TiNb2AlC2 (P63/mmc)
functional: HSE06
calculated band gap: 0.0 eV

Mg5RhCu (P4/mmm, no. 123)
functional: PBEsol
lowest optical phonon at the zone centre (negative if imaginary): 74.32 cm⁻¹

Co2Si (P63/mmc)
functional: PBEsol
volume: 10 Å³/atom
expt.: Co2Si (Pnma): volume 10.89 Å³/atom (diffraction)

In3Ga3P2As4 (P3m1, no. 156), +2.4% (11-20) biaxial strain, out-of-plane dimension fixed
functional: HSE06
calculated smallest direct gap: 0.438 eV

PbMgSSe (Cm, no. 8)
functional: PBEsol
hole mass (harmonic mean over directions): 0.337 m_e

Mg2CdZnO4 (P3m1)
functional: PBEsol
mean electron mass: 0.24 m_e

In2Ga3P5 (Imm2)
functional: MACE-MPA-0 (machine-learned potential)
lowest optical phonon at the zone centre (negative if imaginary): 64.67 cm⁻¹

Zr3Se2Te4 (P-3m1, no. 164), -1.5% biaxial strain parallel to (0001)
functional: rVV10
density of states within about 0.2 eV of the Fermi level: 0.315 states/eV per atom
energy relative to the unstrained cell: 3.280 meV/atom
mean in-plane stress, positive in tension: -1.205 GPa